Simulation summary

Crystal; Symmetry; Case; Method; Remark; Highest Γ-point phonon frequency [1/cm]; observed
Mg2Zn5Se7; R3m; -; r2SCAN meta-GGA; without LO-TO splitting; 333; -
CsClF; I4/mmm; -; DFT (PBEsol); without LO-TO splitting; 410; -
BaSrHgAs2; Cmc2_1; -; PET-OMat-S (machine-learned potential); without LO-TO splitting; 158; -
ZnTe; F-43m; +1.5% shear strain between [001] and [110]; r2SCAN+D3(BJ)-ATM; without LO-TO splitting; 182; unstrained ZnTe (zinc blende, F-43m): highest zone-centre phonon 177 cm⁻¹ (single crystal, 300 K, off-resonance Raman)
LiAgPb2I6; R3; -; DFT (PBEsol); without LO-TO splitting; 193; -
NaBa4CuC2O10; I-42m; -; r2SCAN meta-GGA; without LO-TO splitting; 1449; -
MgTaCu2; Pmmm; -; r2SCAN meta-GGA; without LO-TO splitting; 263; -
Ba3GeO5; P-43m; -; SevenNet-l3i5 (machine-learned potential); without LO-TO splitting; 683; -